DFT results

| Crystal | Symmetry | System | Functional | Remark | Highest phonon wavenumber at q = 0 (without LO–TO splitting) [1/cm] | experiment |
|---|---|---|---|---|---|---|
| hafnium(IV) silicate (HfSiO$_{4}$) | I4$_{1}$/amd | pressure: 20 GPa | GGA-PBEsol | without LO-TO splitting | 1123 | HfSiO4 (I41/amd) at ambient pressure: highest zone-centre phonon 1018 cm⁻¹ (Raman spectroscopy) |
| Ca$_{2}$RuIrGaSi | Pmm2 | +4.5% [010]/[100] shear strain | r²SCAN | without LO-TO splitting | 361 | - |
| TiPd$_{2}$ | I4/mmm | -1% [001] uniaxial strain | r²SCAN | without LO-TO splitting | 214 | - |
| Cs$_{3}$RbTe$_{2}$ | P$\bar{4}$m2 | ε$_{biax}$ = -1.5% in the (001) plane | PET-OMat-S (machine-learned potential) | without LO-TO splitting | 76 | - |
| columbium (Nb) | Fddd | ε$_{biax}$ = -0.75% in the (010) plane | GFN1-xTB (tight binding) | doubtful: it relaxed to a cell whose proportions differ from the given one's by over 8%; without LO-TO splitting | 136 | - |
| ZrTiPd | P4/nmm | - | GGA-PBEsol | without LO-TO splitting | 289 | - |
| In$_{4}$Al$_{3}$P$_{6}$Sb | Cm | - | HSE | without LO-TO splitting | 435 | - |
| HfSSe | P3m1 | ε$_{biax}$ = -1% in the (0001) plane | PET-OMAD-S+D3(BJ) (machine-learned potential) | without LO-TO splitting | 329 | - |
| TiMoN | Pmn21 | - | PET-OMAD-S (machine-learned potential) | without LO-TO splitting | 601 | - |
| NiSn | P6$_{3}$/mmc | - | PET-MAD-S 1.6 (machine-learned potential) | without LO-TO splitting | 257 | - |
| Pb$_{3}$Sn$_{2}$SeTe$_{4}$ | I4mm | pressure: 1.5 GPa | PET-OMat-S (machine-learned potential) | without LO-TO splitting | 124 | - |
| Mn$_{2}$FeSn | F$\bar{4}$3m | - | PET-OMat-S (machine-learned potential) | without LO-TO splitting | 251 | - |
| lithium aluminium oxide (LiAlO$_{2}$) | I$\bar{4}$2d | in the unit cell of LiGaO$_{2}$ | GGA-PBEsol | without LO-TO splitting | 722 | - |
| ScSb2Se2S2Br | C2/m | -2% uniaxial strain along [010] | HSE06+D3(BJ) | without LO-TO splitting | 318 | - |
| AgMgCuSe2 | P2/c | - | r²SCAN | without LO-TO splitting | 328 | - |
| Ag2ZrTeO6 | R3 | - | MACE-MPA-0 (machine-learned potential) | without LO-TO splitting | 612 | - |
| Ti$_{2}$ZnSn | I$\bar{4}$m2 | - | optPBE-vdW | without LO-TO splitting | 262 | - |
| CoPtSe$_{4}$ | P2/m | -3% [010] uniaxial strain | r2SCAN+rVV10 | without LO-TO splitting | 285 | - |
| WMo$_{3}$SSe$_{7}$ | P3m1 | pressure: 6 GPa | rVV10 | without LO-TO splitting | 425 | - |
| Hf$_{4}$Nb$_{4}$AlIn | Cmmm | - | r²SCAN | without LO-TO splitting | 261 | - |
| MnFe3 | Pm-3m | - | MEAM (force field) | without LO-TO splitting | 218 | - |
| Ag3AlB8 | P6/mmm | - | GGA-PBEsol | without LO-TO splitting | 812 | - |
| CsBrF2 | Pnnm | at 2 GPa | GGA-PBEsol | without LO-TO splitting | 453 | - |
| MgZn$_{3}$Te$_{4}$ | P$\bar{4}$3m | ε$_{biax}$ = +3% in the (110) plane | r²SCAN | without LO-TO splitting | 254 | - |